Computed values

PbSi2C2Sn (space group #156), under biaxial strain of -0.75% in the (0001) plane by rev-vdW-DF2 → a 3.131 Å, cell length c 11.75 Å, density ρ 6.758 g/cm³, average nearest-neighbor distance 2.113 Å, smallest first-neighbour distance of lead 2.812 Å, d_max from Pb to its first coordination shell 3.131 Å
ZrPtSi (space group Pnma), -3% biaxial strain in the (001) plane by PBEsol → lowest Γ-point phonon frequency excluding acoustic modes (imaginary reported as negative) 92.24 cm-1
TaY2NO8 (space group #8) by MACE-MPA-0 (machine-learned potential) → lowest Γ-point phonon frequency excluding acoustic modes (imaginary reported as negative) -302.5 cm-1
ReWS4 (space group #187), under 6 GPa by rev-vdW-DF2 → density of states within about 0.2 eV of the Fermi energy 0.503 states/eV per atom, maximum local spin moment 0.000 μB
ordered In0.5Ga0.5Te, 2D form by PBEsol+D3 → mean 2D Young's modulus 50.23 N/m
Ga9Co3Sc2 (space group #63) by PBE → formation enthalpy -0.5 eV atom⁻¹
4H-silicon carbide, under biaxial strain of +0.5% in the (0001) plane by PET-OMat-S (machine-learned potential) (remark: without LO-TO splitting) → highest optical phonon frequency at Γ 896 cm-1 [observed: unstrained SiC (3-layer polytype, F-43m): highest zone-centre phonon 795 cm⁻¹ (Raman)]
NbZrHf2O8 (space group #111) by SevenNet-0 (machine-learned potential) (remark: without LO-TO splitting) → highest optical phonon frequency at Γ 633 cm-1
Pt3CoGe4 (space group #6), under biaxial strain of +1.6% in the (010) plane by PBE → density of states within about 0.2 eV of the Fermi energy 0.367 states/eV per atom, elastic strain energy 4.146 meV atom⁻¹, mean in-plane normal stress in the tension-positive convention 2.527 GPa
GeSe (germanium selenide), 2D form, at the lattice parameters of GeS by PBE → average nearest-neighbor distance 2.563 Å, thickness excluding van der Waals radii 2.541 Å, average Se-site bond length (3 nearest neighbors) 2.565 Å
MnCrO4 (space group #65) by PBEsol → density of states within about 0.2 eV of the Fermi energy 0.355 states/eV per atom, spin polarisation near the Fermi level -67.99 %, maximum local spin moment 2.147 μB
PdPtTi6 (space group #123) by PET-OMat-S (machine-learned potential) (remark: without LO-TO splitting) → highest optical phonon frequency at Γ 245 cm-1
IrCoSi2 (space group Pmc21) by PBE → density ρ 9.888 g/cm³, average nearest-neighbor distance 2.309 Å, a 3.025 Å, b-axis lattice constant 6.215 Å, cell length c 5.491 Å, average Co-site bond length (10 nearest neighbors) 2.539 Å
Ge3SiO8 (space group Cmmm), +1.5% biaxial strain in the (100) plane, other dimensions held by r2SCAN → theoretical electronic band gap 2.7 eV
TlFe3Se3 (space group #176), spins antiparallel between neighbouring (0001) planes by PBE → density of states within about 0.4 eV of the Fermi energy 0.840 states/eV per atom, maximum local spin moment 2.187 μB, energy relative to the ferromagnetically initialized state 107.9 meV per Fe atom
ZnMg2O3 (space group #164), under biaxial strain of +2% in the (0001) plane by BLYP → elastic strain energy 5.805 meV atom⁻¹, mean in-plane normal stress in the tension-positive convention 3.430 GPa